Calculated properties

## Ba2ZnSi2O7 (space group C2/c)
BLYP results
formation energy: -2.84 eV/atom

## Nowotny–Juza ZnLiN
vdW-DF2 results
formation energy: -0.35 eV/atom
experimental value: formation enthalpy -137 kJ/mol, or -0.475 eV/atom (powder, high-temperature oxide melt drop solution calorimetry)

## defect chalcopyrite Ga₂HgSe₄ (space group I4̄)
r2SCAN+D4 results
formation energy: -0.60 eV/atom

## Li2EuGeS4 (space group I-42m)
rVV10 results
formation energy: -1.30 eV/atom

## AlB2-type MnB₂
BEEF-vdW, with its ensemble's spread results
formation energy: -0.33 eV/atom
experimental value: formation enthalpy -94.14 kJ/mol (298 K)

## BaTiSi3O9 (space group P-6c2)
revPBE+D3 results
formation energy: -2.88 eV/atom

## LBO (LiB₃O₅) (space group Pna2₁)
PET-MAD (a learned potential that was trained on r2SCAN), at its own relaxed structure and not DFT's results
formation energy: -2.60 eV/atom
experimental value: formation enthalpy -1113.7 kcal/mol for Li2B6O10 (polycrystal, 298 K, solution calorimetry)

## C14 Al₂Hf
PET-MAD (a learned potential that was trained on r2SCAN), at its own relaxed structure and not DFT's results
formation energy: -0.51 eV/atom

## orthorhombic Dy₂Ba₃P₄S₁₆ (space group Pbcn)
DFT-PBEsol results
formation energy: -1.22 eV/atom

## orthorhombic SrN₆ (space group Fddd)
hybrid DFT (HSE06) results
formation energy: -0.09 eV/atom
experimental value: formation enthalpy 8.8 kJ/mol (298 K)

## chalcopyrite AlAgSe₂ (space group I4̄2d)
B3LYP results
formation energy: -0.88 eV/atom

## tetragonal CoF₂ (space group P4₂/mnm)
revTPSS results
formation energy: -1.75 eV/atom
experimental value: formation enthalpy -692 kJ/mol, or -2.391 eV/atom (single crystal, 298 K)

## hexagonal MnBaO₃ (space group P6₃mc)
BLYP results
formation energy: -2.41 eV/atom

## sulvanite-type NbCu₃Se₄
vdW-DF3-opt2 results
formation energy: -0.48 eV/atom

## rhombohedral OsCa₃LiO₆ (space group R3̄c)
HSEsol results
formation energy: -2.42 eV/atom

## delta-SnAu
HSEsol results
formation energy: -0.15 eV/atom
experimental value: formation enthalpy -30.51 kJ/mol (273 K, liquid-metal solution calorimetry)

## pyrite-type MnSe₂
SCAN results
formation energy: -0.56 eV/atom
experimental value: formation enthalpy -180.5 kJ/mol (single crystal, 298.15 K, recalculated from 630-760 K with estimated heat capacity, emf)

## ferruccite (NaBF4) (space group Cmcm)
r2SCAN+D4 results
formation energy: -3.19 eV/atom
experimental value: formation enthalpy -1844.7 kJ/mol (298 K)

## C14 Mn₂Hf (space group P6₃/mmc)
BEEF-vdW results
formation energy: -0.25 eV/atom
experimental value: formation enthalpy -61 kJ/mol (give or take 0.021, by direct synthesis calorimetry)

## Li2MoO3(TeO3) (space group P21/c)
HSE06, corrected for spin-orbit coupling results
formation energy: -1.78 eV/atom

## vulcanite CuTe
DFT-PBEsol results
formation energy: -0.05 eV/atom
experimental value: formation enthalpy -23.5 kJ/mol (give or take 0.016, at 298 K, from the electromotive force of cells)

## tetragonal InTlSe₂ (space group I4/mcm)
RPBE results
formation energy: -0.52 eV/atom

## chalcopyrite SnZnP₂
vdW-DF2 results
formation energy: -0.23 eV/atom
experimental value: formation enthalpy -86.6 kJ/mol

## rhombohedral BaLiB₉O₁₅ (space group R3̄c)
rVV10 results
formation energy: -2.63 eV/atom